{"compound": "Ga3PAs2", "space_group": "Imm2", "system": "(100) surface, 4.0 Å film", "method": "PBE0@PBE", "computed minimum direct energy gap [eV]": 3.260}
{"compound": "AgBiPCl", "space_group": "R3m", "method": "HSE06@PBE", "computed minimum direct energy gap [eV]": 1.952}
{"compound": "NbOI2 (niobium oxide diiodide)", "space_group": "No. 5", "system": "nanosheet, 2-layer slab", "method": "HSE06@PBE", "computed minimum direct energy gap [eV]": 1.844}
{"compound": "α-cristobalite SiO2", "space_group": "P43212", "system": "(001) surface, 7.1 Å film", "method": "DFT (PBE)", "computed minimum direct energy gap [eV]": 3.553, "measured": "bulk SiO2 (P42/mnm): optical gap = 8.75 eV (single crystal, 290 K, optical absorption threshold)"}
{"compound": "AsB2Sb (11-20) surface", "space_group": "No. 160", "system": "thickness t = 8.9 Å", "method": "HSE06@PBE", "computed minimum direct energy gap [eV]": 1.237}
{"compound": "ordered InSe0.75S0.25", "space_group": "No. 12", "system": "nanosheet, 2-layer slab", "method": "HSE06@PBE", "computed minimum direct energy gap [eV]": 1.869}
{"compound": "AlN3ScY", "space_group": "No. 156", "method": "HSE06 hybrid DFT", "computed minimum direct energy gap [eV]": 2.583}
{"compound": "alpha-lithium gallate (11-20) surface", "space_group": "No. 166", "system": "thickness t = 4.4 Å", "method": "HSE06@PBE", "computed minimum direct energy gap [eV]": 3.711, "measured": "bulk LiGaO2 (orthorhombic, Pna21): band gap = 5.6 eV"}
{"compound": "GaAs (gallium arsenide)", "system": "(110)-oriented surface, thickness t = 8.0 Å", "method": "LDA (VWN)", "computed minimum direct energy gap [eV]": 1.114, "measured": "bulk GaAs (sphalerite, F-43m): band gap = 1.43 eV (at Γ)"}
{"compound": "rock-salt RbCl", "space_group": "Fm-3m", "system": "(001) surface, 13.1 Å film", "method": "PBE0@PBE", "computed minimum direct energy gap [eV]": 6.811, "measured": "bulk RbCl (Fm-3m): band gap = 8.5 eV"}
{"compound": "MgCd3O4", "space_group": "Amm2", "system": "(010) surface, 12.9 Å film", "method": "r2SCAN meta-GGA", "computed minimum direct energy gap [eV]": 0.809}
{"compound": "AlN (aluminum nitride)", "method": "HSE06@PBE", "computed minimum direct energy gap [eV]": 5.537, "measured": "band gap = 6.2 eV (wurtzite, 298 K)"}